Simulation summary

Sc3Ru3Ge2Si (space group P-62m), (10-10) surface, 6.0 Å film; vdW-DF2; electron work function: 4.20 eV
ordered RhNiAs0.5P0.5 (space group P4mm), iridium substituting for rhodium (next to 1 P), substituted fraction x = 1/8; SCAN; N(E) within ~0.4 eV of EF: 0.209 states/eV per atom
ordered Mg0.4Cd0.6Te (space group I-4m2), (100) face, film thickness 9.2 Å; PBEsol+D3(BJ) (remark: doubtful: it includes the strain energy of another functional's geometry); surface energy σ: 0.53 J/m2
Zr2Co3Si4 (space group Cmce), (110) face, film thickness 9.6 Å; HSE06 (remark: doubtful: it includes the strain energy of another functional's geometry); surface energy σ: 2.46 J/m2
ordered Zn0.5Cd0.5SnAs1.5Sb0.5 (space group P1); PBEsol; formation energy referenced to the C2 phases of Cd2Sn2As3Sb and Zn2Sn2As3Sb: 4.565 meV/atom
Mg3Ga13 (space group Amm2), zinc substituting for gallium (site 3 of 7), substituted fraction x = 1/26; r2SCAN+rVV10; N(E) within ~0.4 eV of EF: 0.336 states/eV per atom
ordered TiCoNiGa0.5Al0.5 (space group P-4m2); PBEsol+DMFT; maximum PM-phase persistent d-shell moment: 0.435 Bohr magnetons; maximum instantaneous local moment of a d shell: 1.592 Bohr magnetons
Zr5N2 (space group P-1), neutral oxygen in an interstitial position, 28-atom simulation cell; HSE06; N(E) within ~0.4 eV of EF: 0.439 states/eV per atom
Ru2PtCuAl2 (space group Cmmm); r2SCAN; a: 4.187 Å; unit-cell parameter b: 12.65 Å; c-axis lattice parameter: 3.006 Å
ordered Fe3Si0.5Ge0.5 (space group P4/mmm); PBEsol; volumetric mass density: 8.316 g/cc; average nearest-neighbor distance ⟨dNN⟩: 2.409 Å; mean bond length at the Ge site for 8-fold coordination: 2.435 Å; mean bond length at the Si site for 8-fold coordination: 2.400 Å
Pb6SSe2Te3 (space group P1), neutral lead monovacancy (next to 4 Se and 2 Te), 24-atom simulation cell; HSE06; calculated largest energy gap near the Fermi level: 0.858 eV; calculated occupied-unoccupied gap: 0.000 eV
CoNiAs (space group F-43m), Cu substituting for Co, 1 in 8; HSE06 (remark: doubtful); substitutional energy: -3.29 eV
ordered YTa0.5Nb0.5N2O (space group Pm); MACE-MPA-0 (machine-learned potential); Hill-averaged shear modulus GH: 46.47 GPa; aggregate Young's modulus Y (VRH): 123.0 GPa; maximum zone-centre vibrational frequency of the computational cell: 703.3 cm-1; formation energy referenced to the Pmc21 phases of YNbN2O and YTaN2O: 2.068 meV/atom; Poisson's ratio (Hill): 0.323; speed of sound (longitudinal, polycrystalline): 5.156 km s⁻¹
TaS2 (space group R-3m), lead substituting for tantalum, substituted fraction x = 1/8; rVV10; N(E) within ~0.4 eV of EF: 0.470 states/eV per atom
RbCaCO3F (space group P-6m2), (11-20) face, film thickness 12.8 Å; HSE06; ionisation energy: 6.66 eV
Ag6ZnO8 (space group Fm-3m); r2SCAN; N(E) within ~0.4 eV of EF: 0.450 states/eV per atom
NbPd2 (space group Immm), indium substituting for niobium, substituted fraction x = 1/9; HSE06 (remark: doubtful: the cell isn't fully relaxed); substitutional energy: 0.43 eV
BaSr2Ca4 (space group P3m1), neutral Ba vacancy, 28-atom cell; HISS; N(E) within ~0.4 eV of EF: 1.004 states/eV per atom
Mg3MnN3 (space group P3), neutral Mg-on-Mn antisite, 42-atom cell; PBEsol; average nearest-neighbor outward relaxation at the defect site: 0.229 Å; maximum host-atom displacement: 0.229 Å
CaAgF3 (space group R3c), (11-20) face, film thickness 5.9 Å; HSE06; calculated lowest direct bandgap: 4.475 eV
B2 BaSe; HSE06; V/N: 31.2 Å^3/atom [experiment: BaSe (Fm-3m): volume = 35.94 Å³/atom (diffraction)]
CoPt5 (space group Cmmm), (010) face, film thickness 5.8 Å; r2SCAN; electron work function: 5.46 eV
Rh3Ni4, (001) slab, approx. thickness: 12 Å, orientation: {100} (parent cubic basis), substitution: Co for outermost Rh; HSE06; net magnetic moment μ: 1.27 μ_B/atom
V3Cr5 (space group Im-3m), neutral vanadium-on-chromium antisite defect (next to 2 Cr and 6 V), 32-atom simulation cell; r2SCAN+rVV10; N(E) within ~0.4 eV of EF: 0.807 states/eV per atom